Sc2GaAl2N5 [R-3m] | PBEsol | elastic constant C13: 95.44 GPa | elastic constant C33: 503.4 GPa | elastic constant C44: 121.2 GPa | Poisson's ratio (Hill average): 0.243
MnPt7Si2 [I4/mmm] | PBEsol (remark: not the ground state) | elastic constant C13: 180.2 GPa | elastic constant C33: 323.8 GPa | elastic constant C44: 78.28 GPa | largest spin moment on one atom: 3.847 μB | Poisson's ratio (Hill average): 0.342 | longitudinal speed of sound in a polycrystal: 4.591 km/s
rhombohedral ZnMgLi₂N₂ [R3m] | PBEsol | elastic constant C13: 63.99 GPa | elastic constant C33: 203.0 GPa | elastic constant C44: 103.5 GPa | Poisson's ratio (Hill average): 0.192 | longitudinal speed of sound in a polycrystal: 7.843 km/s | transverse speed of sound in a polycrystal: 4.845 km/s
trigonal Ni₆PtCo₂Fe₃ [P3m1] | PBEsol | elastic constant C13: 126.5 GPa | elastic constant C33: 397.2 GPa | elastic constant C44: 37.74 GPa | largest spin moment on one atom: 2.659 μB | Poisson's ratio (Hill average): 0.359
tetragonal Mn₄TaHf₃ [P4/mmm] | PBEsol | elastic constant C13: 98.34 GPa | elastic constant C33: 327.6 GPa | elastic constant C44: 65.15 GPa | largest spin moment on one atom: 0.620 μB | Poisson's ratio (Hill average): 0.303 | longitudinal speed of sound in a polycrystal: 4.689 km/s
trigonal Zn₂HgTe₃ [P3m1] | PBEsol | elastic constant C13: 30.36 GPa | elastic constant C33: 87.04 GPa | elastic constant C44: 17.61 GPa | Poisson's ratio (Hill average): 0.317 | longitudinal speed of sound in a polycrystal: 3.340 km/s | transverse speed of sound in a polycrystal: 1.728 km/s
tetragonal CdTlF₂Cl [P4mm] | rVV10 | elastic constant C13: 33.71 GPa | elastic constant C33: 38.08 GPa | elastic constant C44: 5.87 GPa | Poisson's ratio (Hill average): 0.375
CoPt8 [I4/mmm] | r2SCAN | elastic constant C13: 220.5 GPa | elastic constant C33: 337.8 GPa | elastic constant C44: 109.3 GPa | largest spin moment on one atom: 2.344 μB | Poisson's ratio (Hill average): 0.351 | longitudinal speed of sound in a polycrystal: 4.325 km/s
Ni2AuIn [I-4m2] | PBEsol | elastic constant C13: 143.8 GPa | elastic constant C33: 223.2 GPa | elastic constant C44: 52.65 GPa | Poisson's ratio (Hill average): 0.387
tetragonal Mg₅Se₄Te [I4̄m2] | PBEsol | elastic constant C13: 40.09 GPa | elastic constant C33: 53.82 GPa | elastic constant C44: 20.09 GPa | Poisson's ratio (Hill average): 0.360 | longitudinal speed of sound in a polycrystal: 4.334 km/s | transverse speed of sound in a polycrystal: 2.029 km/s
trigonal RuLi₂Br₆ [P3̄1m] | rVV10 | elastic constant C13: 8.58 GPa | elastic constant C33: 30.81 GPa | elastic constant C44: 4.50 GPa | largest spin moment on one atom: 1.313 μB | Poisson's ratio (Hill average): 0.303
YMn2B2 [I4/mmm] | PBEsol | elastic constant C13: 54.44 GPa | elastic constant C33: 163.1 GPa | elastic constant C44: 141.4 GPa | largest spin moment on one atom: 0.840 μB | Poisson's ratio (Hill average): 0.200
HfRuPdGa [I-4m2] | PBEsol | elastic constant C13: 164.8 GPa | elastic constant C33: 269.0 GPa | elastic constant C44: 88.39 GPa | Poisson's ratio (Hill average): 0.335 | longitudinal speed of sound in a polycrystal: 4.889 km/s | transverse speed of sound in a polycrystal: 2.434 km/s
tetragonal Pt₃CoFe₂ [P4/mmm] | PBEsol | elastic constant C13: 173.8 GPa | elastic constant C33: 350.6 GPa | elastic constant C44: 136.5 GPa | largest spin moment on one atom: 2.852 μB | Poisson's ratio (Hill average): 0.293
tetragonal CuAgLa₂ [P4/mmm] | PBEsol | elastic constant C13: 49.73 GPa | elastic constant C33: 62.04 GPa | elastic constant C44: 25.79 GPa | Poisson's ratio (Hill average): 0.366 | longitudinal speed of sound in a polycrystal: 3.240 km/s | transverse speed of sound in a polycrystal: 1.491 km/s
tetragonal FeCuCa₂O₃Se [P4/nmm] | PBEsol | elastic constant C13: 61.31 GPa | elastic constant C33: 139.8 GPa | elastic constant C44: 47.82 GPa | largest spin moment on one atom: 3.233 μB | Poisson's ratio (Hill average): 0.291 | longitudinal speed of sound in a polycrystal: 5.601 km/s; vs observed: FeCuCa2O3Se (P-42m): ordered moment = 4.02 μB (for Fe, 8 K, neutron powder diffraction)